Computed values

According to r²SCAN, tetragonal CaPb$_2$NSb (P4/mmm) has a lattice constant a of 5.098 angstrom, a c lattice constant of 4.773 angstrom, a mass density of 7.901 g cm⁻³ and an average nearest-neighbor distance ⟨d$_{NN}$⟩ of 2.673 angstrom.

According to DFT-LDA, orthorhombic Sc$_3$SiS$_2$ (Immm) ((001) biaxial strain, ε$_∥$ = +1%, ε$_⊥$ = 0) has an electronic density of states near the Fermi level (within about 0.2 eV) of 0.324 states/eV per atom.

At the MVS level, USSe (Pnma) (+1.5% uniaxial strain along [100]) (remark: doubtful: the cells may be in different spin or electronic states, so their differences needn't come from the stated change) shows a magnetization M of 0.7 μ_B/atom. In experiments on USSe (Pnma), the net moment is 0.363 μB/atom (at 2 K, by SQUID magnetometry, on a single crystal).

At the HSE06+D3 level, monoclinic C$_4$H$_7$BrClNS$_2$ (Cc) (1 GPa) shows an average volume per atom of 12 Å3/atom.